Ga5PAs2Sb2 (space group Imm2), (100) facet, 8.3 Å thin film
functional: DFT-PBE
CBM depth below vacuum: 3.89 eV

Sn3Si5 (space group P-43m)
functional: PET-OMat-S (machine-learned potential)
arithmetic mean of the Voigt and Reuss shear moduli: 37.83 GPa
polycrystalline Young's modulus (Hill): 94.01 GPa
highest zone-center phonon frequency of the computed cell: 410.1 cm⁻¹
alloy formation energy referenced to the Fd-3m phases of silicon and tin: 148.4 meV/atom

LiGaS2 (space group Pmn21)
functional: MACE-MPA-0+D3(BJ) (machine-learned potential)
formation energy: -1.05 eV atom⁻¹

In3AlO6 (space group R3)
functional: DFT-PBEsol
arithmetic mean of the Voigt and Reuss shear moduli: 76.84 GPa
polycrystalline Young's modulus (Hill): 201.5 GPa
elastic tensor component C11: 319.3 GPa
elastic tensor component C12: 155.6 GPa
elastic tensor component C13: 110.6 GPa
elastic tensor component C33: 240.2 GPa

PdNiGeSi (space group Pm), neutral Ge-on-Pd antisite defect (Ge_Pd) (site 1 of 2), 32-atom simulation cell
functional: DFT-PBE
near-Fermi-level density of states (DOS, window half-width ≈ 0.4 eV): 0.331 states/eV per atom

KCuS2 (space group Cmcm), (100) surface, 8.1 Å film
functional: DFT-PBEsol
ionization energy: 4.72 eV

SnTiO4 (space group Pmmm)
functional: rigid-ion Morse (force field)
arithmetic mean of the Voigt and Reuss shear moduli: 121.8 GPa
polycrystalline Young's modulus (Hill): 308.5 GPa

SnSiO4 (space group C2221), neutral H at an interstitial site (H_i), 24-atom simulation cell
functional: DFT-PBE
maximum atomic displacement in the host lattice: 0.839 angstrom

MgZn2Te3 (space group Imm2), (100) facet, 4.4 Å thin film
functional: DFT-r2SCAN
surface energy: 0.27 J m⁻²

Mg2Ge, film, in (111) orientation,, thickness: approx. 11 Å
functional: PBE0@PBE
calculated direct band gap: 1.920 eV

WMoS4 (space group P-6m2), Ta atom occupying a W lattice site (Ta_W), sublattice concentration 1/4
functional: PBE+D3(BJ)
remark: doubtful
calculated largest energy gap near the Fermi level: 0.461 eV
experiment: undoped WMoS4 (alloy, P63/mmc): band gap = 1.4 eV (photoluminescence at ambient conditions)

FeB-type HfSi, (100) facet, 3.4 Å thin film
functional: DFT (LDA)
near-Fermi-level density of states (DOS, window half-width ≈ 0.2 eV): 0.811 states/eV per atom